DFT results

Calculations on tetragonal HfPd6Sc (space group P4/mmm) with r²SCAN yield a bulk modulus of 177 GPa.
With r2SCAN+U, we obtain for tetragonal Ca3Mn2O6 (space group I4/mmm) a bulk modulus of 138 GPa.
With r2SCAN+rVV10, we obtain for triclinic C9H10N2O5 (space group P-1) a bulk modulus of 16 GPa.
With r²SCAN, we obtain for tetragonal BaMg9Pt2 (space group I41/amd) a bulk modulus of 48 GPa.
Calculations on Zr5Sn4 (space group P63/mcm) with r²SCAN yield a bulk modulus of 111 GPa.
Calculations on tetragonal S8Zr21 (space group I4/m) with r²SCAN yield a bulk modulus of 126 GPa.
Calculations on orthorhombic C4H6MnO6 (space group P212121) with r2SCAN+U+rVV10 yield a bulk modulus of 33 GPa.
With r²SCAN, we obtain for orthorhombic Ag3PdY4 (space group Pmm2) a bulk modulus of 72 GPa.
Calculations on trigonal CIn2OZr4 (space group P-3m1) with r²SCAN yield a bulk modulus of 131 GPa.
With r²SCAN, we obtain for cubic Laves phase Cr2Nb a bulk modulus of 243 GPa. In experiments on it, the bulk modulus is 229.4 GPa (experiment quoted from Chu et al. 1995).
Calculations on orthorhombic HLiO3Se (space group P212121) with r²SCAN yield a bulk modulus of 24 GPa.
Calculations on La2Co2In (space group Cmmm) with r²SCAN yield a bulk modulus of 58 GPa.